Simulation summary

With r2SCAN meta-GGA, we obtain for Ti$_{3}$MoCuNi [I4/mmm, no. 139] ((110)-plane biaxial strain: -1%) (remark: without LO-TO splitting) a top zone-centre optical mode of 297 1/cm. Calculations on FrCs$_{2}$K$_{3}$Br$_{6}$ [C2/m, no. 12] with r2SCAN meta-GGA yield an average volume per atom of 42.6 Å³/atom. Calculations on MgTlAs [P4/nmm, no. 129] with DFT (PBEsol) (remark: without LO-TO splitting) yield a top zone-centre optical mode of 260 1/cm. Calculations on LuZnPO [R-3m, no. 166] (at the lattice parameters of LaZnPO) with DFT (PBEsol) (remark: without LO-TO splitting) yield a top zone-centre optical mode of 445 1/cm. Calculations on indium niobate [P2$_{1}$/c, no. 14] with r2SCAN meta-GGA yield a mean distance between the indium site and the 6 closest atoms of 2.172 Å. With BEEF-vdW, we obtain for NaSbOCl4 [C2/m] a calculated energy band gap of 1.21 eV. With r2SCAN meta-GGA, we obtain for barium magnesium fluoride [Cmc2$_{1}$, no. 36] a calculated direct gap E$_{g}$,dir of 8.032 eV. In experiments on it, the optical gap is 9.5 eV (absorption onset from transmission and excitation spectra). Calculations on LaGaOSe$_{2}$ [Pbcm, no. 57] with MACE-MPA-0 (machine-learned potential) yield an E$_{f}$ of -1.85 eV per atom. With DFT-LDA, we obtain for Pb4SSe2Te [R3m] (at 1.5 GPa) a calculated direct gap E$_{g}$,dir of 0.308 eV. Calculations on A15 trichromium silicide with DFT (PBEsol) yield an E$_{f}$ of -0.40 eV per atom. In experiments on it, the formation enthalpy is -33 kcal/mol (298 K). With optB86b-vdW, we obtain for HgMn$_{4}$S$_{2}$Te$_{3}$ [R3m, no. 160] (remark: not the ground state) a density of states within about 0.2 eV of the Fermi energy of 0.469 states/eV per atom, a spin polarization near E$_{F}$ of -65.92 % and a maximum site-projected spin moment of 4.354 μB. With HSE06 hybrid DFT, we obtain for zirconium molybdate [C2/c, no. 15] (+1% strain applied along the [100] axis) a calculated direct gap E$_{g}$,dir of 4.454 eV. Calculations on In$_{2}$GaAsSb$_{2}$ [P3m1, no. 156] (biaxially strained by +1.5% in the (0001) plane, cell otherwise fixed) with r2SCAN meta-GGA (remark: without LO-TO splitting) yield a top zone-centre optical mode of 212 1/cm. With DFT-LDA, we obtain for Ti$_{2}$Al$_{2}$CN [Imm2, no. 44] an E$_{f}$ of -0.71 eV per atom. With r2SCAN meta-GGA, we obtain for TiCuB [P-3m1, no. 164] (at the lattice parameters of TiAuB) a (ρλ)_c of 22.09 10⁻¹⁶ Ω m². Calculations on TiPtGe [P6$_{3}$mc, no. 186] with HSE06 hybrid DFT yield an E$_{f}$ of -0.91 eV per atom.